Computed values

[DFT-r2SCAN] CuCdF4 [I4/mcm]: largest site-resolved magnetic moment = 0.76 Bohr magnetons, magnetisation μ0M = 0.00 T, energy by which FM order is favored over the best competing order = -2 meV per magnetic atom
[r2SCAN+rVV10] VPS3 [C2/m]: ρ = 3.07 g/cm^3, E_hull (compound itself excluded from the hull) = -42 meV per atom, cohesive energy = 4.33 eV atom⁻¹
[DFT-r2SCAN] BeB3O5F [Pc, monoclinic]: magnetic moment per atom = 0.00 Bohr magnetons per atom
[HSEsol] CsTaN2 [I-42d]: calculated direct band gap = 3.32 eV, ρ = 6.89 g/cm^3, E_hull (compound itself excluded from the hull) = -184 meV per atom [observed: CsTaN2 (Fd-3m): band gap = 2.2 eV (powder, diffuse reflectance)]
[DFT-r2SCAN] RbPaS3 [I4/mcm]: E_form = -1.83 eV atom⁻¹
[a study of an altermagnet's splitting in HSE06 (with r2SCAN's k-mesh correction)] LiOsO2F2 [P21212]: HSE06 mean altermagnetic band splitting = 0.145 eV
[vdW-DF3-opt2] LiLaO [P4/nmm]: magnetic moment per atom = 0.00 Bohr magnetons per atom
[DFT-HSE06] Li2TiS3 [C2/m, monoclinic]: calculated direct band gap = 1.78 eV
[DFT-r2SCAN] TiMoSn [P63/mmc, hexagonal]: E_form = -0.08 eV atom⁻¹
[DFT-r2SCAN] MnP [P-6m2, hexagonal]: magnetic moment per atom = 0.00 Bohr magnetons per atom [observed: MnP (MnP type, Pnma): saturation moment per atom = 0.65 μB (saturation magnetisation)]
[DFT-HSE06] SrCa(O2)2 [I41/a, tetragonal]: magnetic moment per atom = 0.00 Bohr magnetons per atom
[DFT-PBE] CaLaAsTe [P21/m, monoclinic]: average volume per atom = 31.3 Å³ per atom
[r2SCAN+D3] α-ZrNBr: magnetic moment per atom = 0.00 Bohr magnetons per atom
[DFT-r2SCAN] Ra2ReTcO6 [Fm-3m, cubic]: magnetic moment per atom = 0.00 Bohr magnetons per atom
[DFT-r2SCAN] NbPdP8 [C2, monoclinic]: average volume per atom = 17.6 Å³ per atom
[DFT-r2SCAN] Sr4CaMg2Pt [Fmmm, orthorhombic], no spin: average volume per atom = 37.7 Å³ per atom